First-principles data

compound & space group & case & theory & remark & result & experiment \\
\hline
MgTiNi$_{2}$Sb$_{2}$ & I-42d & - & HSE06 & - & calculated widest gap near the Fermi level 0.561 eV; calculated gap between filled and empty levels 0.561 eV & MgTiNi2Sb2 (alloy, F-43m): band gap = 0.22 eV (thermal activation of electrical conductivity) \\
Co$_{2}$Ni$_{2}$Cu$_{3}$ & R-3m & - & LDA & - & density of states within about 0.4 eV of the Fermi level 0.960 states/eV per atom; spin polarisation near the Fermi level -54.83 %; largest spin moment on one atom 1.464 μB & - \\
CaInVF$_{6}$ & P312 & neutral interstitial H atom, 27-atom cell & PBEsol & - & calculated widest gap near the Fermi level 2.091 eV; calculated gap between filled and empty levels 0.000 eV & - \\
Cr$_{3}$Pt$_{2}$Au$_{3}$ & Cmmm & - & r2SCAN & not the ground state & volume 16.1 Å³/atom & - \\
2H-molybdenum ditelluride & P6$_{3}$/mmc & Hf atom occupying a Mo lattice site, 1 in 8 & r2SCAN & doubtful: it includes the strain energy of another functional's geometry & substitution energy -0.69 eV & - \\
ScCoP & Pnma & (010) surface, 9.3 Å film & HISS & doubtful: it includes the strain energy of another functional's geometry & surface energy 2.07 J/m2 & - \\
Fe$_{2}$Ni$_{3}$Al$_{3}$ & Amm2 & - & LDA & - & magnetic moment 0.38 μB/atom & - \\
HgSe & Pmmn & (001) surface, 12.8 Å film & PBEsol & - & surface energy 0.32 J/m2 & - \\
Ag$_{2}$HgSnS$_{2}$Se$_{2}$ & Fmm2 & Si atom occupying a Sn lattice site, 1 in 4 & r2SCAN & - & calculated gap between filled and empty levels 0.183 eV & - \\
YScTa$_{2}$Ir$_{4}$Sb$_{3}$P & Pm & - & PET-OMAD-S (machine-learned potential) & - & formation energy -0.69 eV/atom & - \\
Ba$_{4}$Hf$_{3}$TiO$_{12}$ & Amm2 & neutral Hf-on-Ba antisite (site 1 of 2), 40-atom cell, from the pure elements & r2SCAN & doubtful: it includes the strain energy of another functional's geometry & formation energy 3.74 eV & - \\
Ca2Pd6Sn & P-3m1 & (0001) surface, 17.9 Å film & HSE06 & doubtful: it includes the strain energy of another functional's geometry & surface energy 0.82 J/m2 & - \\